DFT results

InSe in I4/mcm, at the lattice parameters of InTe
functional: DFT (PBEsol)
frequency of the lowest Γ-point optical mode (negative values denote imaginary frequencies): -38.80 1/cm

PbBeS2 in P3m1
functional: rev-vdW-DF2
remark: doubtful
orientationally averaged effective hole mass (harmonic average): 0.554 m_e

rhombohedral BiFeO3 in R3c, +3% biaxial strain parallel to (0001)
functional: MS2
maximum atom-resolved spin moment: 2.065 μ_B
observed: unstrained BiFeO3 (rhombohedrally distorted perovskite, R3c): ordered moment 4.11 μB (single crystal, for Fe)

SrFe2HfO6 in R3, +2% biaxial strain parallel to (0001)
functional: r2SCAN meta-GGA
maximum atom-resolved spin moment: 3.985 μ_B
E_strain: 9.635 meV/atom
average in-plane stress (tensile positive): 6.652 GPa

TiNbAlC in P-3m1, under uniaxial strain of +2.4% in the [1-100] direction, other dimensions fixed
functional: DFT (PBE)
E_strain: 7.534 meV/atom
longitudinal stress in uniaxial tension (+) or compression (−): 6.989 GPa

Sr2ZrHfO6 in I4/m
functional: DFT (PBE)
formation enthalpy: -3.36 eV per atom

CoSbS in P213, -0.8% biaxial strain in the (001) plane
functional: MACE-MPA-0+D3(BJ) (machine-learned potential)
average volume per atom: 15.9 A^3/atom
observed: unstrained CoSbS (Pmn21): volume 17.15 Å³/atom (diffraction)

LiSnNO in Pca21
functional: HSE06@PBE
calculated E_g^dir: 2.825 eV

CoNiSi4 in P4/mmm, [100] axis strained uniaxially by -0.75%
functional: SevenNet-0 (machine-learned potential)
E_strain: 0.139 meV/atom
longitudinal stress in uniaxial tension (+) or compression (−): -0.416 GPa

Al4PAs3 in P3m1, at the lattice parameters of Ga4PAs3
functional: DFT (PBEsol)
calculated band gap E_g: 1.54 eV

KMgBi in P4/nmm
functional: GW (G0W0@PBE)
calculated E_g^dir: 0.742 eV
observed: band gap 0.02 eV (single crystal, 5.2 K, scanning tunnelling spectroscopy)

Mg3Cd2O5 in Immm, +3% biaxial strain parallel to (001)
functional: DFT (PBE)
orientationally averaged effective hole mass (harmonic average): 1.706 m_e

beta-SrSi2, +3% biaxial strain parallel to (110)
functional: DFT (PBE)
average volume per atom: 24.1 A^3/atom
observed: unstrained SrSi2 (I41/amd): volume 22.63 Å³/atom (diffraction)

Mn2SeTe in R3m
functional: PBE+D2
remark: not the ground state
calculated band gap E_g: 0.00 eV
observed: Mn2SeTe (alloy, P63mc): band gap 2.7 eV (film, UV-visible optical transmission)

scheelite HfGeO4, +4.5% shear deformation between [100] and [001]
functional: HSE06@PBE
calculated band gap E_g: 6.23 eV

AuCu2 in P-3m1
functional: PET-OMAD-S (machine-learned potential)
remark: without LO-TO splitting
highest Γ-point phonon frequency: 236 1/cm

hexagonal GeSb4Te7 in P-3m1, +2% biaxial strain in (0001), no Poisson relaxation
functional: DFT-LDA
remark: doubtful: the gap is so narrow that the bands may be crossed or inverted
calculated band gap E_g: 0.10 eV
observed: GeSb4Te7 (amorphous): optical gap 0.5 eV (film, optical transmission)

Re2SSe3 in P3m1
functional: r2SCAN+rVV10
remark: doubtful: it includes the strain energy of another functional's geometry
formation enthalpy: -0.17 eV per atom

LaScAl2O6 in Imm2
functional: DFT (PBEsol)
calculated band gap E_g: 3.74 eV

V4C3Si in P63/mmc
functional: PET-MAD-S 1.6 (machine-learned potential)
Voigt–Reuss–Hill shear modulus: 149.4 GPa
E_VRH: 364.4 GPa
elastic stiffness constant C11: 398.9 GPa
elastic stiffness constant C12: 113.8 GPa
elastic stiffness constant C13: 127.2 GPa
elastic stiffness constant C33: 415.5 GPa

W2MoO9 in Cmmm, +3.6% biaxial strain parallel to (001)
functional: DFT (PBE)
remark: doubtful: the gap is so narrow that the bands may be inverted
electron band mass: 0.24 m_e

AgGaO2 in P4/mmm
functional: optB86b-vdW+U
Fermi velocity averaged over the Fermi surface: 1.992 10⁵ m/s

NaLaZr2O6 in P4/mmm, on the lattice of NaLaTi2O6
functional: DFT (PBEsol)
calculated band gap E_g: 3.21 eV

PbZnSeTe in R3m
functional: DFT (PBEsol)
crystal density: 7.847 g cm⁻³
⟨d_NN⟩: 2.838 Å
lattice constant a: 4.130 Å
c-axis lattice parameter: 20.59 Å
mean distance between the zinc site and the 6 closest atoms: 2.785 Å